| crystal | theory | remark | D(E) averaged from about 0.4 eV below to about 0.4 eV above E_F [states/eV per atom] | spin polarization near E_F [%] | maximum site-projected spin moment [Bohr magnetons] | experiment |
|---|---|---|---|---|---|---|
| B1 CrN | BEEF-vdW | not the ground state | 0.898 | 55.55 | 2.281 | ordered moment 2.4 μB (for Cr, in the orthorhombic phase below the Néel point, by neutron diffraction) |